Computed values

1. MnSb (P6_3/mmc, No. 194): PBE volume 20.3 Å³/atom; vs observed: volume = 21.26 Å³/atom (diffraction)
2. ordered AlP0.5As0.5 (R3m, No. 160): PBE mean electron mass 0.33 m_e
3. B2Al2P3As (Amm2): PET-OMat-S (machine-learned potential) bulk modulus 106 GPa
4. HfMoNb2N4 (Pmm2, No. 25): PBE volume 10.7 Å³/atom
5. AgHgPS3 (Cc, No. 9): r2SCAN mean distance from the P site to its 3 nearest neighbours 2.125 Å
6. InGaSSe, 2D sheet: LDA mean electron mass 0.19 m_e
7. SnPtSe4, 2D sheet, +2% equibiaxial in-plane strain: LDA electron affinity 4.91 eV
8. CuSe, 2D sheet, cell parameters taken from FeSe: HSE06 calculated band gap 0.00 eV
9. SnSrTi2O6 (P4/mmm): LAK (remark: doubtful) hole mass (harmonic mean over directions) 1.085 m_e
10. CuGaCl4 (Cmmm), at 6 GPa: PBEsol calculated band gap 0.33 eV
11. PbSiAs2 (R3m, No. 160): PBE+D3(BJ) (remark: without LO-TO splitting) top optical phonon 438 cm-1
12. ordered Si0.625Ge0.375 (P-43m, No. 215), -1.5% axial strain in the [110] direction: r2SCAN (remark: without LO-TO splitting) top optical phonon 481 cm-1